First-principles data

Formula & Space group & Theory & Theoretical band gap [eV] & lab value \\
\hline
C$_{24}$H$_{20}$BrNO$_{3}$ & P1 & r2SCAN+rVV10 & 4.2 & - \\
lithium peroxide (Li$_{2}$O$_{2}$) & Cmce & DFT (r2SCAN) & 3.7 & Li2O2 (P63/mmc): optical gap = 3.0 eV (powder, 295 K, UV/Vis diffuse reflectance) \\
Fe$_{2}$Rh$_{5}$Pt & I4/mmm & DFT (r2SCAN) & 0.0 & - \\
LaPtZnGa$_{2}$ & Imm2 & DFT (r2SCAN) & 0.0 & - \\
C$_{12}$H$_{13}$N$_{3}$ & P-1 & hybrid DFT (HSE06) & 3.2 & - \\
LuU$_{4}$O$_{4}$S$_{5}$ & I4/mmm & hybrid DFT (HSE06) & 0.0 & - \\
BaSr8As6 & R-3 & hybrid DFT (HSE06) & 1.3 & - \\
K$_{4}$NaNp$_{3}$O$_{12}$ & Im-3m & hybrid DFT (HSE06) & 3.0 & - \\